Simulation summary

At the vdW-DF-cx level, Mg3O(OH)4 (P-3m1) shows a calculated band-gap energy of 3.99 eV.
At the r²SCAN level, GdAu (Immm) shows an elastic shear modulus of 23 GPa and an elastic modulus (E) of 64 GPa.
At the r²SCAN level, CaMnTe2 (P3m1) shows an average volume per atom of 32.7 Å³/atom.
According to r²SCAN, GdCrC2 (P63/mmc) has a theoretical density of 7.90 g/cc, a signed distance to the hull of all other phases (positive above) of 87 meV/atom, a cohesive energy (E_coh) of 5.89 eV per atom and a N(E_F) of 0.35 per eV per atom.
At the r2SCAN+rVV10 level, Rb2CuCl4·2H2O (P42/mnm) (remark: the magnetic order is undecided) shows a maximum on-site magnetic moment of 0.67 μB and a saturation magnetisation μ_0M_s of 0.05 T.
According to r²SCAN, MgBeC (P63/mmc) has an ε_elec from r2SCAN of 10.61.
At the r2SCAN+U level, Ba3Ni2O4(PO4)2 (C2/m) shows a magnetization M of 0.00 μB/atom.
In experiments on Pb (Fm-3m), the volume is 30.33 Å³/atom (diffraction). At the r²SCAN level, Pb (lead) (Im-3m) shows an average volume per atom of 31.0 Å³/atom.